Calculated properties

When Sn₃HgSe₄ (R-3m) is calculated with LAK (remark: doubtful: it includes the strain energy of another functional's geometry), the energy of formation is -0.18 eV/atom. When Mg₂ZnO₃ (C2/m) (biaxial ε∥ = +1.5%, (001) plane) is calculated with DFT (PBE), the hole mass (harmonic mean over directions) is 1.905 m_e, the energy relative to the unstrained cell is 4.290 meV/atom and the mean in-plane stress, positive in tension is 4.852 GPa. When NbNi₉Al₂ (P4/mmm) (uniaxial strain ε = -1.5% along [100]) is calculated with DFT (PBEsol), the energy relative to the unstrained cell is 1.497 meV/atom and the uniaxial stress, positive in tension is -2.616 GPa. When Ba₂BiSbO₆ (R-3) (biaxial ε∥ = -1.6%, (10-10) plane) is calculated with DFT (PBEsol), the lattice constant c is 14.39 Å, the density is 7.614 g/cm³, the mean distance to the nearest neighbour is 2.169 Å, the shortest distance from Bi to its first shell of neighbours is 2.297 Å, the longest distance from Bi to its first shell of neighbours is 2.315 Å and the strain normal to the (10-10) plane is 1.587 %. In experiments on unstrained Ba2BiSbO6 (R-3), a = 6.059, c = 14.781 Å (diffraction). When KBr₂Cl (P4/mmm) is calculated with PET-MAD-S 1.6 (machine-learned potential) (remark: without LO-TO splitting), the top optical phonon is 273 cm-1. When Fe₃Co₄Ni (Amm2) is calculated with PW91, the density of states within about 0.2 eV of the Fermi level is 1.000 states/eV per atom, the spin polarisation near the Fermi level is -50.61 % and the largest spin moment on one atom is 2.490 μB. We ran DFT (PBEsol) on Au₇Ag (Pmmm) (uniaxial strain ε = +1.5% along [001]) and found that its density of states at the Fermi level is 0.310 states/eV per atom. We ran WC on a two-dimensional (2D) nanosheet of ordered MoS₁.₅Te₀.₅ and found that its calculated smallest direct gap is 1.473 eV. We ran DFT (PBEsol) on Na₂BiNbO₆ (R3) and found that its energy of formation is -1.88 eV/atom. We ran DFT (PBEsol) on Pb3CdSn2Se6 (Cmmm) and found that its energy of formation is -0.48 eV/atom. When K₂Ca₂AsBi (P4mm) is calculated with LAK, the calculated band gap is 1.26 eV. When ordered ZrS₁.₅Te₀.₅ (P3m1) is calculated with PBE+D3(BJ), the density of states within about 0.2 eV of the Fermi level is 0.501 states/eV per atom. We ran DFT (PBEsol) on wurtzite GaP (P63mc) (-0.8% biaxial strain in the (10-10) plane) and found that its hole mass (harmonic mean over directions) is 0.253 m_e, its energy relative to the unstrained cell is 1.588 meV/atom and its mean in-plane stress, positive in tension is -1.486 GPa. In the lab, unstrained GaP (F-43m) shows a hole mass of 0.5 m_e (298 K). When 1T-GeSe2 (P-3m1) (on the lattice of SnSe2) is calculated with DFT (LDA), the mean Fermi velocity is 3.231 10⁵ m/s. When strontium zirconate (SrZrO₃) (Amm2) is calculated with LAK, the volume is 14.6 Å³/atom. In experiments on SrZrO3 (Pnma), the volume is 13.79 Å³/atom (diffraction). We ran PET-OMAD-S (machine-learned potential) on NiAl₇ (I4/mmm) (biaxial ε∥ = +1.2%, (001) plane) and found that its lowest optical phonon at the zone centre (negative if imaginary) is 68.56 cm⁻¹. When CuAlC₂O₆ (R-3) (biaxial ε∥ = -0.75%, (0001) plane) is calculated with revPBE, the calculated band gap is 1.39 eV. We ran DFT (PBEsol) on In₂ScGa₂AlN₆ (Cm) (uniaxial strain ε = +0.5% along [001]) and found that its lattice constant a is 12.18 Å, its lattice constant b is 3.329 Å, its lattice constant c is 7.941 Å, its density is 5.599 g/cm³, its mean distance to the nearest neighbour is 1.975 Å and its shortest distance from N to its first shell of neighbours is 1.886 Å. We ran DFT (PBE) on AlCu (R-3m) (biaxial ε∥ = +1%, (10-10) plane) and found that its density of states within about 0.2 eV of the Fermi level is 0.315 states/eV per atom, its energy relative to the unstrained cell is 1.041 meV/atom and its mean in-plane stress, positive in tension is 1.396 GPa. We ran DFT (PBEsol) on MgZn₅O₆ (P3m1) (biaxial ε∥ = -1%, (0001) plane) and found that its energy relative to the unstrained cell is 1.722 meV/atom and its mean in-plane stress, positive in tension is -2.183 GPa. We ran DFT (PBE) on zinc germanium nitride (ZnGeN₂) (R-3m) and found that its mean electron mass is 0.40 m_e. We ran GFN1-xTB (tight binding) on ordered Ge₀.₁₂₅Si₀.₈₇₅C (R3m) and found that its mean electron mass is 0.58 m_e. When NbFeSb (F-43m) (+4.5% shear strain between [001] and [110]) is calculated with GW (G₀W₀@PBE), the calculated band gap is 0.27 eV. Experimentally, unstrained NbFeSb (F-43m) has a band gap of 0.41 eV (room-temperature FTIR reflectance). When PtNiSi (F-43m) (under 10 GPa pressure) is calculated with DFT (LDA) (remark: without LO-TO splitting), the top optical phonon is 315 cm-1.